First-principles data

| Crystal | Symmetry | Method | E_f [eV per atom] | experiment |
|---|---|---|---|---|
| rhombohedral Tl3AsSe3 | R3m | r²SCAN+rVV10 | -0.4 | - |
| rhombohedral LiRhSe2 | R3m | r2SCAN | -0.8 | - |
| KLi2AlF6 | Cmcm | r2SCAN | -3.5 | - |
| orthorhombic BeB2ON2 | Cmc21 | r2SCAN | -1.7 | - |
| trigonal Ba3Al2Si4 | P-3m1 | r2SCAN | -0.5 | - |
| trigonal KPt2ScO6 | P-31m | r2SCAN | -1.6 | - |
| trigonal Ra2BaTeS2 | P-3m1 | r²SCAN+rVV10 | -2.2 | - |
| monoclinic Tl2HfS3 | P21/m | r2SCAN | -1.2 | - |
| trigonal SrMg2As2 | P-3m1 | HSEsol | -1.1 | - |
| orthorhombic CsMgFeTe3 | Cmcm | HSE06 | -0.8 | - |
| cubic Ba3ZnS4 | I-43m | r2SCAN | -1.9 | - |
| monoclinic La4O4Te3I4 | P2 | r²SCAN+rVV10 | -2.4 | - |
| orthorhombic TaNiB | Cmcm | r2SCAN | -0.6 | - |
| monoclinic ThCN | C2/c | r2SCAN | -1.1 | - |
| sinoite (Si2ON2) | - | r²SCAN+rVV10 | -1.9 | formation enthalpy -888 kJ/mol, or -1.84 eV/atom (powder, 298.15 K, Knudsen-cell mass spectrometry) |
| VMo3O6 | Pc | r2SCAN | -2.0 | - |